Within GW (G0W0@PBE), bismuth tantalate (BiTaO$_{4}$) (Cmmm, no. 65) is found to have a calculated min. direct gap of 2.648 eV. When BiTaO4 (P-1) is measured, the band gap is 3.06 eV (powder, UV-vis diffuse reflectance).
InNa$_{3}$O$_{2}$ (Pmmm, no. 47) was studied in MACE-MPA-0 (machine-learned potential), where its volume equals 17.8 A^3/atom.
Within DFT (PBE), cubic rubidium hexaiodostannate is found to have a volume of 46.6 A^3/atom. When Rb2SnI6 (Fm-3m) is measured, the volume is 43.36 Å³/atom (diffraction).
Within MACE-MPA-0 (machine-learned potential), yttrium tantalate (YTaO$_{4}$) (P2$_{1}$, no. 4) (remark: without LO-TO splitting) is found to have a highest Γ-point phonon frequency of 761 cm-1. Experimentally, YTaO4 (C2/c) has a highest zone-centre phonon of 825 cm⁻¹ (powder, Raman at room temperature).
Within DFT (PBEsol), B4 magnesium sulfide is found to have an ε$_{s}$ of 6.8. Measurements on MgS (rock salt, Fm-3m) find a static permittivity of 11.
wurtzite cadmium oxide (+2% (0001) biaxial strain) was studied in DFT (r2SCAN), where its calculated min. direct gap equals 0.213 eV. When CdO (Fm-3m) is measured, the smallest direct gap is 2.29 eV (polycrystal, Burstein-shifted, degenerate n-type, 0.9-1.6e20 electrons per cm3, photocurrent quantum-yield spectra).
Within LDA+SOC, cadmium chloride (CdCl$_{2}$) (R$\bar{3}$m, no. 166) is found to have an electron band mass of 0.34 m0.
Within DFT (PBE), GeSiN2O (Cc) (+3% biaxial strain in the (001) plane, other dimensions held) is found to have a harmonic average of the effective mass of holes over crystal directions of 2.536 m0 and an average in-plane stress (σ$_{xx}$ + σ$_{yy}$)/2 (tensile > 0) of 8.280 GPa.
Within DFT (PBE), cubic strontium titanate (Pm$\bar{3}$m, no. 221) (+1% (111) biaxial strain) is found to have an E(ε) − E(0) of 2.435 meV per atom and an average in-plane stress (σ$_{xx}$ + σ$_{yy}$)/2 (tensile > 0) of 3.417 GPa.
BaSnS$_{3}$ (Imma, no. 74) was studied in DFT (PBE), where its ΔE$_{f}$ equals -1.01 eV per atom.
Within DFT (PBEsol), Sr$_{2}$ZrPbO$_{6}$ (P4/mmm, no. 123) is found to have a ΔE$_{f}$ of -2.53 eV per atom.
ordered Mg$_{0.2}$Zn$_{0.8}$S (Cm, no. 8) (in the CdZn$_{4}$S$_{5}$ lattice) was studied in DFT (PBE), where its electron band mass equals 0.18 m0.
Within DFT (r2SCAN), Pb2CO3Br2 (P4/mbm) (at 5 GPa) is found to have a lattice constant a of 8.114 Å, a c-axis lattice parameter of 8.891 Å, a calculated density of 7.197 g/cc, a mean nearest-neighbour (NN) spacing of 1.999 Å, a d$_{min}$(Br–first shell) of 3.061 Å and a longest Br–X distance (X = first-shell neighbor) of 3.898 Å. Measurements on Pb2CO3Br2 (phase not stated) at ambient pressure find a density of 6.55 g/cm³ (single crystal, 288 K, synthetic tetragonal crystals, specific gravity). Measurements on Pb2CO3Br2 (phosgenite type, P4/mbm) at ambient pressure find a = 8.354, c = 9.074 Å.
α-quartz SiO2 (P3121) was studied in DFT (PBEsol), where its calculated min. direct gap equals 5.937 eV. In the lab, SiO2 (P42/mnm) shows an optical gap of 8.75 eV (single crystal, 290 K, optical absorption threshold).
MgCdZnO3 (P3m1) was studied in SevenNet-0 (machine-learned potential), where its volume equals 11.1 A^3/atom.
NbMo$_{3}$S$_{8}$ (Pmm2, no. 25) was studied in r²SCAN+D3(BJ), where its ΔE$_{f}$ equals -1.11 eV per atom.
ScSnSe2I (I-4m2) (+2% uniaxial strain along [001]) was studied in DFT (PBE) (remark: without LO-TO splitting), where its highest Γ-point phonon frequency equals 241 cm-1.
L12 Pt$_{3}$Fe was studied in PW91 (remark: not the ground state), where its magnetic moment per atom equals 1.08 μ_B/atom. In the lab, Fe0.25Pt0.75 (alloy, Fm-3m) shows a saturation moment per atom of 0.94 μB (4.2 K, magnetization).
AlGa₂Sb₃ (#119) (lattice fixed to that of Ga₂AlBi₃) was studied in DFT (PBEsol), where its mean nearest-neighbour (NN) spacing equals 2.743 Å and its avg. NN distance at the Sb site (4 neighbors) equals 2.745 Å.
GaAl$_{2}$PAs$_{2}$ (P3m1, no. 156) (-1% (0001) biaxial strain) was studied in TASK, where its calculated min. direct gap equals 2.636 eV.
ordered Sn$_{0.6}$Ge$_{0.2}$Si$_{0.2}$ (R3m, no. 160) was studied in DFT (PBE), where its volume equals 30.4 A^3/atom.
rock salt tantalum carbide was studied in DFT (r2SCAN), where its density of states N(E) averaged over approximately E$_{F}$ ± 0.2 eV equals 0.306 states/eV per atom and its average electron speed at the Fermi level equals 9.949 10⁵ m/s.
Within SevenNet-l3i5 (machine-learned potential), Ni$_{7}$Au (P4/mmm, no. 123) (-1.5% (001) biaxial strain) is found to have a volume of 11.6 A^3/atom.
Within DFT (PBE), YBO3 (R-3c) is found to have an electron band mass of 0.77 m0.